Experiment gives C16H8F6O6S2 (P-1) at ambient pressure a volume of 11.34 Å³/atom (100 K, diffraction). C$_{16}$H$_{8}$F$_{6}$O$_{6}$S$_{2}$ (P$\bar{1}$) (at 3 GPa) was studied in rVV10, where its volume per atom equals 10 A^3/atom.
Mn$_{2}$IrCo$_{2}$PdGa$_{2}$ (P$\bar{4}$m2) (+2.4% biaxial strain in the (001) plane) was studied in PBEsol, where its volume per atom equals 13 A^3/atom.
Hf$_{4}$PtPd (P4/mmm) was studied in r2SCAN, where its volume per atom equals 19 A^3/atom.
Co2PdNi3 (P2/m) was studied in MACE-MPA-0 (machine-learned potential), where its volume per atom equals 12 A^3/atom.
Within EAM (force field), Co$_{4}$Pd$_{5}$PtNi$_{2}$ (P1) (P1 order with 40% unlike pairs) is found to have a volume per atom of 13 A^3/atom.
Within r2SCAN, ordered Hg$_{0.2}$Cd$_{0.8}$Se$_{0.2}$Te$_{0.8}$ (Cm) (at 4.5 GPa) is found to have a volume per atom of 31 A^3/atom.
Mn$_{5}$FeAu$_{2}$N$_{2}$ (I4/mmm) was studied in PBEsol, where its volume per atom equals 12 A^3/atom.
C$_{6}$H$_{12}$Se$_{2}$ (P$\bar{1}$) (at 2 GPa) was studied in HSE06+D3, where its volume per atom equals 9 A^3/atom.
Within HSEsol, Y$_{4}$Au$_{2}$ZnGa (R$\bar{3}$m) is found to have a volume per atom of 23 A^3/atom.
Within PET-MAD-S 1.6 (machine-learned potential), Sc2Cu2Ga (P4/mbm) is found to have a volume per atom of 17 A^3/atom.
Within PBEsol, Tl$_{3}$WO$_{3}$F$_{3}$ (R3) is found to have a volume per atom of 18 A^3/atom.
LaTlSeTe (P$\bar{6}$m2) was studied in PBEsol, where its volume per atom equals 33 A^3/atom.